Calculated properties

According to r2SCAN, the (110) surface of Al5 Rh4 Ti1 (No. 123) (8.3 Å thick) has a surface energy σ of 2.0 J/m2.
According to PBEsol, the (100) surface of Ti3Au4Al (I4/mmm) (8.8 Å film) has a density of states N(E) averaged over approximately EF ± 0.2 eV of 0.919 states/eV per atom, a spin polarisation near the Fermi level of 9.32 % and a max. atomic spin moment ms of 0.957 Bohr magnetons.
At the HSE12s level, a film with its surfaces parallel to the (101) planes of Ga10 La2 Pd1 (~13 Å thick, indexed on the ordered crystal's axes, outermost Ga replaced by Ge) shows a density of states N(E) averaged over approximately EF ± 0.2 eV of 0.265 states/eV per atom.
According to r2SCAN, a neutral Cr vacancy in Cr2Ir (Fd-3m) (24-atom cell) has a density of states N(E) averaged over approximately EF ± 0.4 eV of 0.778 states/eV per atom.
At the PBEsol level, a N-for-O substitution (NO) (site 3 of 3) in Ba2 La1 O6 Ru1 (No. 2) (site fraction 1/24) (remark: not the ground state; doubtful: the moment doesn't fit the electron count, so bands are partly filled on this k-mesh) shows a total spin moment ms of the cell of 8.778 Bohr magnetons and a max. atomic spin moment ms of 1.621 Bohr magnetons.
In experiments on CoPt (P4/mmm), the ordered moment is 1.7 μB (for Co, on a powder). According to optB88-vdW, L10 CoPt (No. 123) has a density of states N(E) averaged over approximately EF ± 0.4 eV of 1.219 states/eV per atom, a spin polarisation near the Fermi level of -55.00 % and a max. atomic spin moment ms of 1.820 Bohr magnetons.
At the r2SCAN level, a neutral Ti-on-Mo antisite defect (TiMo) in C4 Mo1 N1 Ti4 (No. 166) (cell size N_atoms = 40) shows an average displacement of first-nearest-neighbor atoms away from the defect site of -0.013 Å and a maximum displacement of a host atom from its unrelaxed position of 0.015 Å.
According to HSE06, the (110) surface of Ti3InAl2 (P4/mmm) (8.1 Å film) (remark: doubtful: it includes the strain energy of another functional's geometry) has a surface energy σ of 1.7 J/m2.
According to PBEsol, a neutral missing Sb atom (VSb) in Cu1 Sb2 Sn1 (No. 122) (cell size N_atoms = 32) has a density of states N(E) averaged over approximately EF ± 0.4 eV of 0.516 states/eV per atom.
According to PET-OMat-S (machine-learned potential), V2FeS4 (Pm) has a heat of formation of -0.8 eV/atom.
At the LDA level, the (100) surface of Mg1 P1 Sn1 (No. 129) (4.4 Å thick) (remark: doubtful: it includes the strain energy of another functional's geometry) shows a surface energy σ of 0.6 J/m2.
At the WC level, the (10-10) surface of Mg3 Rh2 Y3 Zn1 (No. 189) (19.2 Å thick) shows a calculated E_gap of 0.0 eV.
According to r2SCAN, Al4 Cu1 Ni1 Pt2 (No. 99) has a unit cell dimension a of 2.960 Å, a unit cell dimension c of 12.21 Å, a crystallographic density Dx of 9.627 g/cm³, a mean distance to the closest neighbouring atom of 2.568 Å and a mean nearest-neighbour (NN) distance of platinum for a coordination number of 8 of 2.647 Å.
According to HISS, the (100) surface of Al2 As3 Ga1 (No. 31) (6.0 Å thick) has a calculated E_gap of 1.2 eV.
According to GFN1-xTB (tight binding), ordered Mo0.25W0.75SSe (No. 6) has a calculated E_gap of 1.7 eV.
At the PBEsol level, a neutral missing As atom (VAs) (next to 2 B and 2 Ga) in As2 B1 Ga3 N2 (No. 8) (32-atom supercell, referenced to the pure elements) shows an energy of formation of 2.2 eV.
At the HSE03 level, Ge2 N1 Sc4 (No. 139) shows a calculated E_gap of 0.0 eV.
At the r2SCAN level, C2 Cr3 Ga1 (No. 194) shows a density of states N(E) averaged over approximately EF ± 0.4 eV of 0.443 states/eV per atom, a spin polarisation near the Fermi level of 43.30 % and a max. atomic spin moment ms of 1.883 Bohr magnetons.
According to r2SCAN, a neutral Nb-on-Ti antisite defect (NbTi) (site 1 of 2) in C5 Nb2 Ti3 (No. 12) (cell size N_atoms = 30) has an average displacement of first-nearest-neighbor atoms away from the defect site of 0.022 Å and a maximum displacement of a host atom from its unrelaxed position of 0.029 Å.
According to r2SCAN, a Sn-for-Al substitution (SnAl) in Al1 Fe4 W1 (No. 216) (site fraction 1/4) has a density of states N(E) averaged over approximately EF ± 0.4 eV of 0.600 states/eV per atom, a spin polarisation near the Fermi level of 17.66 % and a max. atomic spin moment ms of 2.452 Bohr magnetons.
According to PBEsol, Ni1 Ru1 Sc1 Si2 (No. 119) has a heat of formation of -0.8 eV/atom.
At the r2SCAN level, a neutral missing Rh atom (Va_Rh) in Cu1 Rh1 V6 (No. 200) (cell size N_atoms = 32) shows a density of states N(E) averaged over approximately EF ± 0.4 eV of 1.122 states/eV per atom.
At the PET-OMat-S (machine-learned potential) level, Ga substituting for In (site 1 of 5) in In5Al2Sb7 (Cm) (1 in 15) shows a substitutional energy of 0.0 eV.
According to r2SCAN+D3(BJ), a freestanding sheet of Pd1 Te6 V2 (No. 12) (2-layer) has a vacuum work function of 5.1 eV.